At the PET-OMat-S (machine-learned potential) level, In2GaPSb2 (P-4m2) shows a shear modulus (Hill average) of 24.77 GPa, a Young's modulus (Hill average) of 62.85 GPa, an elastic constant C11 of 85.03 GPa, an elastic constant C12 of 17.73 GPa, an elastic constant C13 of 33.87 GPa and an elastic constant C33 of 66.77 GPa.

At the r2SCAN level, ZnCd3S2Te2 (R3m) (remark: without LO-TO splitting) shows a highest zone-center phonon frequency of 307 cm-1.

At the MACE-MPA-0+D3(BJ) (machine-learned potential) level, ZnSbSe2S (P-1) shows a lowest optical phonon at the zone centre (negative if imaginary) of -43.69 cm⁻¹.

According to PBEsol, intermetallic Hf2Zr8CuAu (I4/mmm) has a volume of 20.8 Å³/atom.

At the r2SCAN level, intermetallic AgPd3Al3 (Imm2) shows a formation energy of -0.62 eV/atom.

According to PBEsol, SnSiO4 (Cmmm) ([001] axis strained by +2%, remaining dimensions unchanged) has an energy relative to the unstrained cell of 5.539 meV/atom and a uniaxial stress, positive in tension of 9.140 GPa.

At the PBEsol level, gold chloride (AuCl) (I4_1/amd) (-1.5% (001) biaxial strain) shows a theoretical band gap of 1.31 eV.

At the PET-OMAD-S (machine-learned potential) level, magnesium zinc nitride (Mg2ZnN2) (I4/mmm) (-2% uniaxial deformation along [100]) shows a mean lattice thermal conductivity at 300 K of 14.82 W/(m K), a lattice thermal conductivity across the c axis at 300 K of 14.95 W/(m K), a lattice thermal conductivity along the c axis at 300 K of 14.57 W/(m K) and a mean lattice thermal conductivity at 300 K with a single isotope of each element of 15.75 W/(m K).

According to r2SCAN, cadmium mercury telluride (CdHg4Te5) (I-4m2) has a formation energy of -0.27 eV/atom.

In experiments on Mn2Fe3 (alloy, Fm-3m), the bulk modulus is 123 GPa (293 K, ultrasonic pulse-echo overlap). At the MACE-MPA-0 (machine-learned potential) level, intermetallic Mn2Fe3 (C2/m) shows a bulk modulus of 103 GPa.

According to HSE06, Ti3GaB (Pm-3m) has a bulk modulus of 145 GPa.

At the HSE06 level, indium tantalum oxide (InTaO4) (Cmmm) shows a theoretical smallest direct gap of 4.191 eV.